First-principles data

AlMoB MAB phase by r2SCAN meta-GGA -> enthalpy of formation -0.49 eV/atom [measured: formation enthalpy = -132 kJ/mol, or -0.456 eV/atom (layered orthorhombic AlMoB, ceramic, 298 K, thermal analysis and calorimetry with literature data for MoB and Al)]
SbB₃O₆ (R3, No. 146) by r2SCAN meta-GGA -> enthalpy of formation -2.27 eV/atom
GaSbO4 (P21212) by r2SCAN meta-GGA -> enthalpy of formation -1.78 eV/atom
SnAl₂BeAs₄ (Pmn2₁, No. 31) by r²SCAN+rVV10 -> enthalpy of formation -0.42 eV/atom
Pt₄₄La₁₅B₁₆ (I4/mmm, No. 139) by r2SCAN meta-GGA -> enthalpy of formation -0.95 eV/atom
V₃P₂O₈ (R-3m, No. 166) by HSE06 hybrid DFT -> enthalpy of formation -2.49 eV/atom
Ba₈Cd₈O₁₇ (P1, No. 1), nonmagnetic calculation by r2SCAN meta-GGA -> enthalpy of formation -1.98 eV/atom
CrSiTeO₈ (P2₁/c, No. 14) by r²SCAN+rVV10 -> enthalpy of formation -1.77 eV/atom
Rb5Ti4O6F9 (P-3m1) by HSE06 hybrid DFT -> enthalpy of formation -3.12 eV/atom
Cs7Zn12InSe16 (P1) by r²SCAN+rVV10 -> enthalpy of formation -1.00 eV/atom
Ta (I-43m) by r2SCAN meta-GGA -> enthalpy of formation 0.09 eV/atom
Cd₂Pd₂IrZr₂ (I4/mmm, No. 139) by r2SCAN meta-GGA -> enthalpy of formation -0.59 eV/atom
SnTiO₃ (I4/m, No. 87) by r²SCAN+U -> enthalpy of formation -2.51 eV/atom
Tl₂Ge₄S₅ (P2₁/c, No. 14) by vdW-DF3-opt2 -> enthalpy of formation -0.31 eV/atom
Al₉Ir₂Cs (P6/mmm, No. 191) by BEEF-vdW -> enthalpy of formation -0.39 eV/atom
Bi7MoO8(NO3)8 (Cm) by r²SCAN+rVV10 -> enthalpy of formation -0.76 eV/atom
TlSiAsO₆ (P312, No. 149) by r²SCAN+rVV10 -> enthalpy of formation -1.80 eV/atom
Ba₁₆OTe₁₅ (R3m, No. 160) by r²SCAN+rVV10 -> enthalpy of formation -2.11 eV/atom
UOTe (P4/nmm, No. 129) by r²SCAN+rVV10 -> enthalpy of formation -2.42 eV/atom
W₂TeSe₃ (P-6m2, No. 187) by r²SCAN+rVV10 -> enthalpy of formation -0.45 eV/atom
SnS (P6₃mc, No. 186) by r²SCAN+rVV10 -> enthalpy of formation -0.41 eV/atom [measured: SnS (Pnma): formation enthalpy = -105 kJ/mol]
Zn₂Pd (P6₂22, No. 180) by r2SCAN meta-GGA -> enthalpy of formation -0.42 eV/atom
NaSr15Ir8Ta8O48 (P1) by r2SCAN meta-GGA -> enthalpy of formation -2.63 eV/atom
Pt₂₄IrCo₇ (Pm-3m, No. 221) by r2SCAN meta-GGA -> enthalpy of formation -0.11 eV/atom